Simulation summary

Compound, Space group, Case, lab value, Method, Remark, Result
diberyllium carbide (Be2C), Fm-3m, -, a = 4.33 Å (CaF2 type), MS2, -, lattice constant a 4.307 Å
cadmium(II) chloride (CdCl2), R-3m, -, "a = 3.85, c = 17.46 Å (CdCl2 type)", SCAN, -, lattice constant a 3.846 Å; lattice constant c 18.118 Å
M'-YTaO4, P2/c, -, -, r2SCAN, -, cohesive energy 7.47 eV per atom
dipotassium magnesium dicarbonate (K2Mg(CO3)2), R-3m, -, -, HSE06+D3, -, theoretical least direct gap 6.25 eV
CoS2, Pa-3, -, "a = 5.535 Å (pyrite, powder XRD)", r2SCAN+rVV10, -, lattice constant a 5.504 Å
Na3Li(SO4)2·6H2O, R3c, -, -, vdW-DF2, -, elastic constant C33 57.4 GPa; elastic constant C44 14.1 GPa; elastic constant C66 16.6 GPa
rutile ZnF2, P42/mnm, -, "highest zone-centre phonon = 522 cm⁻¹ (rutile, single crystal, B2g mode)", MS2, without LO-TO splitting, highest zone-center phonon 510 cm⁻¹
XA-type Fe2CoSi, -, -, "saturation moment per atom = 1.3 μB (polycrystal, 1.8 K, SQUID magnetometry)", OFR2, -, magnetic moment 1.2 μB per atom
tin niobate (SnNb2O6), C2/c, -, "SnNb2O6 (C2/c): a = 17.12 Å (film, 20 nm, X-ray diffraction, on the paper's own axes)", rVV10, -, lattice constant a 17.332 Å; lattice constant b 4.939 Å; lattice constant c 5.656 Å; cell angle β 91.37 degrees
cubic Laves phase NbCo2, -, -, -, PBEsol, -, magnetic moment 0.0 μB per atom
molybdenum(V) fluoride (MoF5), C2/m, -, -, rev-vdW-DF2, -, spin moment of Mo 0.43 μB
stibiocolumbite (NbSbO4), -, -, volume = 13.47 Å³/atom (diffraction), revPBE, -, volume 15 Å³ per atom
Tm2S3, Ia-3, on the r2SCAN structure, Tm2S3 (cubic): band gap = 2.43 eV, r2SCANh, 4f levels left out, theoretical band gap 3.2 eV
T′-phase neodymium copper oxide, -, -, "a = 3.938, c = 12.14 Å (20 K, diffraction)", optB88-vdW, -, lattice constant a 3.970 Å; lattice constant c 12.277 Å
RbAg2SbS4, P3_221, based on the r²SCAN-rVV10 crystal structure, -, LC-ωPBE, -, theoretical band gap 6.6 eV
skutterudite LaRu4P12, -, -, bulk modulus = 170 GPa (synchrotron powder XRD in diamond anvil cell to 10 GPa), r2SCAN+D3, -, bulk modulus 180 GPa
MgCr2O4, Cmcm, -, "MgCr2O4 (spinel, Fd-3m): formation enthalpy = -1777.8 kJ/mol (298 K)", BEEF-vdW, -, formation energy -2.2 eV per atom
defect chalcopyrite mercury indium selenide, -, based on the r²SCAN-rVV10 crystal structure, band gap = 1.45 eV, G0W0@PBE, -, theoretical band gap 1.4 eV
tetragonal CsAuI3 perovskite, -, -, -, r2SCAN+rVV10, -, cohesive energy 2.61 eV per atom
Ag3VO4, C2/c, -, "a = 10.188, b = 4.975, c = 10.201 Å (single crystal, 153 K, single-crystal X-ray diffraction, on the paper's own axes)", r2SCAN, -, lattice constant a 10.083 Å; lattice constant b 4.986 Å; lattice constant c 10.202 Å; cell angle β 115.64 degrees
barium manganese tetrafluoride (BaMnF4), Cmc2_1, -, -, vdW-DF-cx, -, isotropic shear modulus 21.4 GPa; isotropic Young's modulus 56.7 GPa; isotropic Poisson's ratio 0.325; elastic constant C11 133 GPa; elastic constant C12 40.1 GPa; elastic constant C13 56.6 GPa
double perovskite Sr2CaWO6, P2_1/c, single point on the r2SCAN geometry, "band gap = 3.51 eV (double perovskite, powder, optical gap quoted from earlier work)", CAM-B3LYP, -, theoretical least direct gap 7.85 eV
caesium (Cs), Fm-3m, -, -, r2SCANh, -, lattice constant a 7.926 Å
K3Ta2AsS11, Cc, -, "optical gap = 2.21 eV (powder, electronic absorption spectroscopy)", PBE, -, theoretical least direct gap 1.93 eV